At the PBEsol level, SrAu2Zn [R-3m, no. 166] (on the lattice of SrRh2Zn) shows a ρλ perpendicular to the c-axis of 10.38 10⁻¹⁶ Ω m² and a c-axis resistivity scaling figure of merit (ρ0λ) of 26.26 10⁻¹⁶ Ω m². According to DD-r²SCANH, BeCdSeTe [Pmm2, no. 25] has a calculated energy gap of 2.21 eV. At the r²SCAN+D4 level, Fr2AgSbBr2Cl4 [I4/mmm] shows a reciprocal of the direction-averaged inverse hole effective mass of 0.347 mₑ. At the optB88-vdW level, cubic magnesium peroxide (-3% biaxial strain in the (001) plane) shows a strain energy of 17.51 meV per atom and an average in-plane stress (tensile positive) of -9.802 GPa. According to PET-OMat-S (machine-learned potential), Hf2CN4 [P-3m1, no. 164] has an elastic stiffness c44 of 24.23 GPa, a Hill-averaged Poisson ratio of 0.402, a longitudinal sound speed in the polycrystalline material of 5.148 km/s, a vt (polycrystal) of 2.086 km/s and a Debye temperature (elastic) of 303.8 K. At the MACE-MPA-0 (machine-learned potential) level, Ir4CuAl3 [P4/mmm] shows a Hill shear modulus of 111.5 GPa, a Young's modulus (Voigt–Reuss–Hill average) of 291.9 GPa, an elastic stiffness c11 of 367.7 GPa, an elastic stiffness c12 of 203.7 GPa, an elastic stiffness c13 of 198.0 GPa and an elastic stiffness c33 of 362.1 GPa. According to BEEF-vdW, Mn3FeB4 [Pm] has a calculated energy gap of 0.00 eV. At the PBEsol level, In6BP4As3 [R3m, no. 160] (remark: without LO-TO splitting) shows a highest Γ-point phonon frequency of 616 cm-1. At the PET-MAD-S 1.6 (machine-learned potential) level, Be2CuAlS4 [I-42m, no. 121] shows a volume of 16.4 Å3/atom. At the LDA level, TaCr [Pm-3m] (remark: without LO-TO splitting) shows a highest Γ-point phonon frequency of 265 cm-1. According to PBEsol, CaMgHf2O6 [Imm2, no. 44] has a calculated Eg^dir of 3.746 eV. At the HSE06 level, PtZn3 [P63/mmc, no. 194] shows a calculated energy gap of 0.00 eV. According to SevenNet-l3i5 (machine-learned potential), BaSnO3 (barium tin oxide) [Cmcm, no. 63] has a formation energy from the elements of -2.07 eV atom⁻¹. At the HSE06 level, KZrO3 [C2/m, no. 12] shows a volume of 14.5 Å3/atom. According to GFN1-xTB (tight binding), TiB3N4 [Pm] has a lowest zone-centre optic mode frequency (negative when imaginary) of 185.0 cm-1. At the rMS-RPBEl level, YCo4Ga [F-43m, no. 216] shows an electronic DOS in a window of about ±0.2 eV centered on the Fermi energy of 1.109 states/eV per atom, a spin polarisation in the vicinity of the Fermi level of -48.47 % and a highest spin magnetic moment among all atomic sites of 1.232 Bohr magnetons. Experiment gives YCo4Ga (alloy, P6/mmm) an ordered moment of 0.7 μB (for Co, 2 K, powder neutron diffraction). At the HSE06 level, antiperovskite Sr3SnO [Pm-3m] (+1.6% uniaxial strain along [001]) shows a volume of 27.6 Å3/atom. According to PET-MAD-S 1.6 (machine-learned potential), TiTaAlN [P-6m2, no. 187] has a lowest zone-centre optic mode frequency (negative when imaginary) of 67.24 cm-1. At the vdW-DF2 level, CdInPS [R3m, no. 160] shows a volume of 28.3 Å3/atom. According to MACE-MPA-0 (machine-learned potential), LaCu2Ni3 [P6/mmm, no. 191] has a volume of 14.9 Å3/atom. At the HSE06 level, CeNiAs [P63/mmc] shows a formation energy from the elements of -1.49 eV atom⁻¹. According to MACE-MPA-0 (machine-learned potential), BaSrCa2O2Te2 [P3m1, no. 156] has an elastic stiffness c44 of 22.43 GPa, a Hill-averaged Poisson ratio of 0.314, a longitudinal sound speed in the polycrystalline material of 3.674 km/s, a vt (polycrystal) of 1.913 km/s and a Debye temperature (elastic) of 204.6 K. According to PBEsol, Mo2RhCo [Pmmm, no. 47] (remark: without LO-TO splitting) has a highest Γ-point phonon frequency of 243 cm-1. At the LDA level, CaMn2O8 [P-3m1, no. 164] shows a calculated energy gap of 1.38 eV. According to r²SCAN+D3(BJ), W3MoS2Se6 [P3m1] (-0.75% biaxial strain in the (0001) plane) has a volume of 19.6 Å3/atom. At the B3LYP+SOC level, MgHgTe2 [P-4m2] (-1% biaxial strain in the (001) plane) shows a lowest zone-centre optic mode frequency (negative when imaginary) of 36.00 cm-1. At the PBEsol level, tetragonal zircon BVO [I41/amd, no. 141] shows a formation energy from the elements of -2.05 eV atom⁻¹. At the HSE06 level, Ba2Mg3Al [R-3m, no. 166] shows a volume of 31.8 Å3/atom. In the lab, Ba2Mg3Al (P63/mmc) shows a volume of 29.41 Å³/atom (293 K, diffraction). At the HISS level, VRu2Ga [Fm-3m, no. 225] shows a lowest zone-centre optic mode frequency (negative when imaginary) of 223.0 cm-1. At the r²SCAN+SOC level, V6PtNi [Pm-3] shows a volume of 13.1 Å3/atom. According to PBEsol, TaNbPt2Pd8 [C2/m, no. 12] (+4.5% uniaxial strain along [100]) has a calculated energy gap of 0.00 eV. According to r²SCAN, ZrMnAu4 [C2/m, no. 12] has a volumetric mass density of 14.43 g/cm3, a mean distance to the closest neighbouring atom of 2.843 Å, a length of lattice vector a of 9.365 Å, a lattice parameter b of 3.554 Å, a c of 6.932 Å and a conventional unit-cell parameter β of 111.3 °.